Computed values

ordered Hf0.5Ti0.5Ge (010) in Amm2 (5.8-Å-thick slab) was studied in PBE, where its WF equals 4.04 eV. Within RPBE, a slab cut parallel to the (0001) plane of Ir1 Ru2 (~13 Å thick ({111} of the parent cubic lattice), outermost Ru replaced by Co) is found to have a WF of 4.44 eV. Within PBE+D3(BJ), a sheet of CuSnO2 in P4mm (1 layer) is found to have a WF of 5.03 eV. Within r²SCAN, Au1 Ni1 Sn2 (11-20) in P-3m1 (12.5-Å-thick slab) is found to have a WF of 4.57 eV. Within LDA, the (001) surface of Mg2Zn in C2/c (12.4 Å film) is found to have a WF of 4.02 eV. Pt1 Ru1 (11-20) in P-6m2 (9.6-Å-thick slab) was studied in r2SCAN+rVV10, where its WF equals 4.98 eV. MnP-type nickel monogermanide (001) (8.6-Å-thick slab) was studied in LDA, where its WF equals 4.75 eV. The (110) surface of Fe5Co2Ni3 in P2/m (4.3 Å film) was studied in PBEsol, where its WF equals 4.88 eV. beta-strontium disilicide (110) in I41/amd (7.8-Å-thick slab) was studied in PBEsol, where its WF equals 3.35 eV. A slab cut parallel to the (100) plane of Co5 Fe2 (~8 Å thick ({310} of the parent cubic lattice), outermost Fe replaced by Mn) was studied in RPBE, where its WF equals 3.42 eV. A slab cut parallel to the (0001) plane of Cu3 Sn1 (approximately 8 Å thick, with Ir on the outermost Sn sites) was studied in PBE, where its WF equals 4.98 eV. FeB-type hafnium monosilicide (001) in Pnma (10.3-Å-thick slab) was studied in PBEsol, where its WF equals 4.23 eV. The (11-20) surface of Ni2AsBi in P-6m2 (5.7 Å film) was studied in PBEsol, where its WF equals 4.53 eV. Within PBEsol, the (11-20) surface of CoAg2Sn2 in P-6m2 (4.4 Å film) is found to have a WF of 4.40 eV. pyrite-type palladium diselenide (010) (6.3-Å-thick slab) was studied in PBEsol, where its WF equals 5.25 eV. When PdSe2 (puckered pentagonal layered, Pbca) is measured, the work function is 4.88 eV (film, 20 layers, Kelvin probe force microscopy). The (11-20) surface of PtNi2CuAl6 in P3m1 (8.2 Å film) was studied in r²SCAN, where its WF equals 4.81 eV.